tetragonal Al2CuNiRu(100) surface (space group No. 107), 5.9 Å film
functional: DFT-HSE06
calculated electronic band gap: 0.00 eV

tetragonal GeO4Ra2(001) surface (space group No. 139), 20.0 Å film
functional: r2SCAN+D3(BJ)
γ_surf: 0.43 J/m^2

monoclinic Mo2SSe2Te (space group No. 6)
functional: rev-vdW-DF2
D(E) averaged from about 0.4 eV below to about 0.4 eV above EF: 0.354 states/eV per atom
energy of mixing ΔE_mix (reference states: Mo2STe3 and Mo2SSe3, both in space group Pm): -13.00 meV per atom

Ti5Co3 (space group P63/mcm), neutral Ti vacancy (8-fold site), 32-atom cell
functional: DFT-r2SCAN
mean outward NN displacement Δr around the defect: -0.089 angstrom
maximum change in position of a host atom: 0.357 angstrom

Ge2SnF8 (space group C2/m), sheet, 2 layers
functional: r2SCAN+rVV10
calculated electronic band gap: 4.00 eV

hexagonal AuCu2Mg3Y3(10-10) surface (space group No. 189), 19.2 Å film
functional: DFT (LDA)
D(E) averaged from about 0.2 eV below to about 0.2 eV above EF: 0.925 states/eV per atom

orthorhombic SSe3W2 (space group No. 44), neutral Li interstitial, 24-atom cell, from the pure elements
functional: rVV10
remark: doubtful: the cells may differ in a second way, such as a distortion that only some of them made, so their differences needn't come from the stated change
ΔEf: -0.17 eV

YAG (Al5O12Y3)
functional: DFT-HSE06
E_f: -3.43 eV atom⁻¹
lab value: formation enthalpy = -7177 kJ/mol (298 K, calorimetry)

Sr2ZnTe2F2 (space group P-4m2), Br substituting for F (site 2 of 2), 1 in 8
functional: DFT-PBEsol
calculated maximum bandgap in the neighbourhood of the Fermi energy: 1.665 eV
calculated electronic gap between occupied and empty levels: 1.665 eV

Co5Pd (space group P4/mmm)
functional: MS-B86bl
D(E) averaged from about 0.2 eV below to about 0.2 eV above EF: 0.732 states/eV per atom
electron spin polarization in an energy window around EF: -59.93 %
maximum spin magnetic moment on a single atom: 1.903 Bohr magnetons

tetragonal Al4Ni3Pt (space group No. 139), neutral Al antisite on the Pt site, 32-atom cell
functional: HSE12
D(E) averaged from about 0.4 eV below to about 0.4 eV above EF: 0.236 states/eV per atom

monoclinic K2S3Ti (space group No. 15), neutral vacant S site (6-fold site), 24-atom cell, from the pure elements
functional: PET-OMat-S+D3(BJ) (machine-learned potential)
ΔEf: 2.84 eV

rhombohedral Co4IrNi2 (space group No. 160)
functional: DFT-PBEsol
E_f: 0.07 eV atom⁻¹

tetragonal Cr4Ga (space group No. 87)
functional: DFT-HSE06
calculated electronic band gap: 0.00 eV

cubic PdSe2 (space group No. 205), Y substitutional on Pd, 1 in 8
functional: DFT-PBEsol
substitutional energy: -2.18 eV

Ti2PtPdGe2 (space group Pm), neutral Pd-on-Pt antisite (site 3 of 4), 48-atom cell
functional: DFT-HSE06
calculated maximum bandgap in the neighbourhood of the Fermi energy: 1.151 eV
calculated electronic gap between occupied and empty levels: 1.151 eV

BaTi2Nb2O6 (space group P4/mmm), neutral O vacancy (3-fold site), 33-atom cell, from the pure elements
functional: r2SCAN+D3(BJ)
ΔEf: 6.12 eV

trigonal Ag3CaSr2(10-10) surface (space group No. 164), 13.9 Å film
functional: SOGGA
D(E) averaged from about 0.2 eV below to about 0.2 eV above EF: 0.797 states/eV per atom

MgPbSnSe3 (space group P3m1)
functional: DFT (LDA)
remark: doubtful: it includes the strain energy of another functional's geometry
E_f: -0.75 eV atom⁻¹

cubic GaPdRuZn (space group No. 216), neutral Ru antisite on the Zn site, 32-atom cell
functional: DFT-r2SCAN
D(E) averaged from about 0.4 eV below to about 0.4 eV above EF: 0.457 states/eV per atom

Ca4Ag2Ga (space group R-3m)
functional: MACE-MPA-0 (machine-learned potential)
Hill-averaged shear modulus GH: 15.97 GPa
polycrystalline Young's modulus (Hill): 40.15 GPa
C11: 50.58 GPa
C12: 20.52 GPa
C13: 15.51 GPa
C33: 44.68 GPa

monoclinic Rh2Y2Zn(100) surface (space group No. 15), 9.5 Å film
functional: PET-OMat-S (machine-learned potential)
γ_surf: 1.18 J/m^2

monoclinic H3LiOS (space group No. 12)
functional: r2SCAN+D3(BJ)
CBM effective mass: 0.51 m0

tetragonal Fe2TiZr (space group No. 123), Nb substitutional on Ti, 1 in 8
functional: vdW-DF3-opt2
D(E) averaged from about 0.4 eV below to about 0.4 eV above EF: 0.764 states/eV per atom